{"formula": "Zr₂ZnO", "sg": "#63", "xc": "HSE06", "volume per atom [Å³/atom]": 15.4}
{"formula": "La₂Ir₂Cu", "sg": "#71", "xc": "PBEsol", "volume per atom [Å³/atom]": 20.7}
{"formula": "LaCuRuGe₂", "sg": "#22", "xc": "r2SCAN", "volume per atom [Å³/atom]": 18.6}
{"formula": "ScMoO₂", "sg": "#166", "xc": "CHGNet 0.3.0 (machine-learned potential)", "volume per atom [Å³/atom]": 14.7}
{"formula": "Sc2IrAgAl4", "sg": "Pm", "xc": "PBEsol", "volume per atom [Å³/atom]": 17.3}
{"formula": "Cu₃AgSb₄S₈", "sg": "#6", "xc": "HSE06", "volume per atom [Å³/atom]": 21.7}
{"formula": "CaPb₂SnS₄", "sg": "#10", "xc": "PBEsol", "volume per atom [Å³/atom]": 24.5}
{"formula": "MgIn₈", "sg": "#139", "xc": "r2SCAN+SOC", "volume per atom [Å³/atom]": 25.5}
{"formula": "AgBC₄P₂N₂", "sg": "#35", "xc": "PBEsol", "volume per atom [Å³/atom]": 21.9}
{"formula": "CsRbAuCl", "sg": "#160", "xc": "HSE06", "volume per atom [Å³/atom]": 44.1}
{"formula": "LiNbO3-type magnesium titanium trioxide", "sg": "#161", "measured": "MgTiO3 (R-3): volume = 10.25 Å³/atom (diffraction)", "xc": "rigid-ion Morse (force field)", "volume per atom [Å³/atom]": 10.3}
{"formula": "Cu3Ge", "sg": "P63/mmc", "xc": "PBEsol", "volume per atom [Å³/atom]": 12.2}
{"formula": "Sr₂Pb₂Sb₂O", "sg": "#107", "xc": "SevenNet-0 (machine-learned potential)", "volume per atom [Å³/atom]": 29.7}
{"formula": "PuRu2Si2", "sg": "I4/mmm", "xc": "PBEsol", "volume per atom [Å³/atom]": 16.3}
{"formula": "Pb2SnSTeSe", "sg": "Cmcm", "xc": "r2SCAN", "volume per atom [Å³/atom]": 30.2}
{"formula": "CaMnF₆", "sg": "#12", "xc": "SevenNet-l3i5 (machine-learned potential)", "volume per atom [Å³/atom]": 17.2}